According to DFT (PBE), the (10-10) face of ordered Sn0.5Ge0.5 [P63/mmc, #194] (t_film = 10.7 Å) has a work function of 4.38 eV.
At the DFT (PBE) level, the (10-10) face of HfNbC2 [R-3m, #166] (t_film = 5.5 Å) shows a work function of 4.04 eV.
According to DFT (PBEsol), the (10-10) face of AuFeTe2 [P-3m1, #164] (t_film = 10.7 Å) (remark: doubtful) has a work function of 4.79 eV.
According to DFT (PBEsol), the (100) face of TiSi2-type TiGe2 (t_film = 3.7 Å) has a work function of 4.08 eV.
At the vdW-DF-C09 level, the (100) surface of TaNbN2 [Imm2] (8.9 Å film) shows a work function of 3.99 eV.
According to DFT-LDA, the (100) face of SnBi [I-4m2, #119] (t_film = 15.5 Å) has a work function of 4.42 eV.
According to DFT (PBEsol), the (010) surface of Ta3As2P [Imm2] (15.2 Å film) has a work function of 4.75 eV.
At the PW91 level, the (110) face of FeAl [Pm-3m, #221] (t_film = 6.0 Å) shows a work function of 4.70 eV.
According to r2SCAN meta-GGA, the (10-10) face of ZrN [P63/mmc, #194] (t_film = 11.1 Å) has a work function of 3.60 eV. Experimentally, ZrN (Fm-3m) has a work function of 3.9 eV.
At the DFT (PBE) level, a slab cut parallel to the (110) plane of CoFe (about 10 Å thick, with titanium in place of the outermost iron) (remark: doubtful) shows a work function of 4.17 eV.
According to r2SCAN meta-GGA, the (0001) face of Re [P63/mmc, #194] (t_film = 6.7 Å) has a work function of 5.12 eV. Experiment gives Re (hcp, P63/mmc) a work function of 5.5 eV ((0001) face, highest reported value).
At the DFT (PBEsol) level, the (110) face of B2 MgAu [Pm-3m, #221] (t_film = 11.5 Å) shows a work function of 4.13 eV.
According to RPBE, a slab cut parallel to the (311) plane of Al (about 11 Å thick, with silver in place of the outermost aluminum) has a work function of 3.83 eV.
According to DFT (PBEsol), the (010) surface of ZrTiN2 [C2/m] (14.0 Å film) has a work function of 2.84 eV.
According to r2SCAN meta-GGA, the (100) face of LaNiBN [P4/nmm, #129] (t_film = 3.8 Å) has a work function of 2.68 eV.
At the r2SCAN meta-GGA level, the (110) face of alpha-Ta (t_film = 13.9 Å) shows a work function of 4.82 eV. In the lab, it shows a work function of 4.8 eV (bcc, (110) face).
At the vdW-DF-cx level, an atomically thin sheet of VPtSe2Te2 [Cm, #8] (1-layer) shows a work function of 4.61 eV.
According to DFT (PBE), the (100) face of TaNiAl2 [I-4m2, #119] (t_film = 5.6 Å) has a work function of 4.32 eV.
At the DFT-LDA level, the (001) surface of Ru [Fm-3m] (5.6 Å film) shows a work function of 5.00 eV. Measurements on Ru (P63/mmc) find a work function of 5.52 eV ((001) face).
At the optB88-vdW level, a sheet of 3R-NbS2 [R3m] (1 layer) shows a work function of 6.32 eV.
According to DFT (PBE), the (010) face of Ta3CN2 [Amm2, #38] (t_film = 13.8 Å) has a work function of 4.41 eV.
At the DFT-LDA level, an atomically thin sheet of 1T-PtSSe (number of layers: 3) (remark: doubtful) shows a work function of 5.81 eV.
According to r2SCAN meta-GGA, the (11-20) face of TiSnSe [P3m1, #156] (t_film = 8.4 Å) has a work function of 4.49 eV.
According to DFT (PBE), the (001) surface of FeCo2Se4 [C2/m] (10.7 Å film) has a work function of 4.91 eV.
At the DFT (PBEsol) level, the (001) face of MnFe2Ni3 [P2/m, #10] (t_film = 18.2 Å) shows a work function of 5.01 eV.
According to HSE03, the (10-10) face of TlBiTe2 [R-3m, #166] (t_film = 4.0 Å) has a work function of 5.15 eV.
According to DFT (PBE), the (111) face of CeSn3 [Pm-3m, #221] (t_film = 8.2 Å) has a work function of 3.86 eV.
At the DFT (PBEsol) level, a slab cut parallel to the (110) plane of CoAl (about 8 Å thick, with ruthenium in place of the outermost aluminum) shows a work function of 5.34 eV.
At the PBE+D3(BJ) level, the (0001) face of NaBi3 [P63/mmc, #194] (t_film = 11.2 Å) shows a work function of 3.63 eV.
According to DFT (PBEsol), the (001) surface of Pd4Se [P-421c] (8.5 Å film) has a work function of 4.85 eV.
At the r2SCAN meta-GGA level, the (11-20) surface of AlB2-type LuB2 [P6/mmm] (8.0 Å film) shows a work function of 3.44 eV.
According to DFT (PBEsol), the (110) face of Ti4CN3 [P4/mmm, #123] (t_film = 8.5 Å) has a work function of 3.20 eV.